First-principles data

1. Ba₃CeSn₂O₉ [P3̄m1]: HSE06 calculated bandgap 3.99 eV
2. Ti₄AsN₂ [Cmcm]: r²SCAN calculated bandgap 0.00 eV
3. BaAgP [P6̄m2]: r²SCAN+rVV10 calculated bandgap 0.32 eV
4. KLi₂AsO₄ [I4̄2m]: HSE06 calculated bandgap 6.22 eV
5. Cs₆Cl₅F [C2/m]: r²SCAN+rVV10 calculated bandgap 5.44 eV
6. MnSe [P6₃mc]: GW (G0W0 from r²SCAN) calculated bandgap 3.40 eV; vs experiment: MnSe (P63mc): band gap = 3.5 eV (nanostructure, optical gap)
7. Ag₂Cl₆F [C2/c]: r²SCAN+rVV10 calculated bandgap 0.00 eV
8. Rb2Tl2Te2Se [C2/m]: HSE06 calculated bandgap 0.00 eV